With PW91, we obtain for Ga<sub>2</sub>La (P6/mmm) (lattice fixed to that of YGa<sub>2</sub>) an average DOS within approximately ±0.2 eV of the Fermi level of 0.605 states/eV per atom, an average v<sub>F</sub> of 4.302 10⁵ m/s, a G<sub>Hill</sub> of 65.39 GPa, a VRH Young's modulus of 164.0 GPa, an elastic stiffness constant C<sub>11</sub> of 219.2 GPa and an elastic stiffness constant C<sub>12</sub> of 65.24 GPa.

With PW91, we obtain for tetragonal molybdenum digermanide (under biaxial strain of +1% in the (001) plane) an average DOS within approximately ±0.2 eV of the Fermi level of 0.244 states/eV per atom, an average v<sub>F</sub> of 3.697 10⁵ m/s, an energy relative to the unstrained structure of 3.347 meV per atom and a ⟨σ<sub>∥</sub>⟩ (tension positive) of 3.454 GPa.

Calculations on LaNaO<sub>6</sub>Zr<sub>2</sub> (P4/mmm) with WC yield a theoretical band gap of 3.1 eV.

With LDA, we obtain for 4H-SiC (P63mc) a theoretical lowest direct band-gap energy E<sub>dir</sub> of 3.390 eV. When SiC (3C, F-43m) is measured, the smallest direct gap is 6.0 eV (298 K).

Calculations on TaNb3O8 (C2/m) with PBE yield an average DOS within approximately ±0.4 eV of the Fermi level of 0.454 states/eV per atom.

Calculations on Ge1 O1 P2 Si1 (No. 4) ((010) biaxial strain, ε = +1.5%) with PBEsol yield a hole effective mass (harmonic mean over directions) of 0.747 m0, an energy relative to the unstrained structure of 2.569 meV per atom and a ⟨σ<sub>∥</sub>⟩ (tension positive) of 1.551 GPa.

With PBE, we obtain for Al<sub>2</sub>NP (P3m1) a G<sub>Hill</sub> of 51.37 GPa, a VRH Young's modulus of 133.1 GPa, an elastic stiffness constant C<sub>11</sub> of 165.6 GPa, an elastic stiffness constant C<sub>12</sub> of 84.75 GPa, an elastic stiffness constant C<sub>13</sub> of 62.37 GPa and an elastic stiffness constant C<sub>33</sub> of 231.7 GPa.

With PET-OMAD-S (machine-learned potential), we obtain for vysotskite (PdS) (P42/m) a V/N of 17 Å³ per atom. In the lab, it shows a volume of 17.08 Å³/atom (diffraction).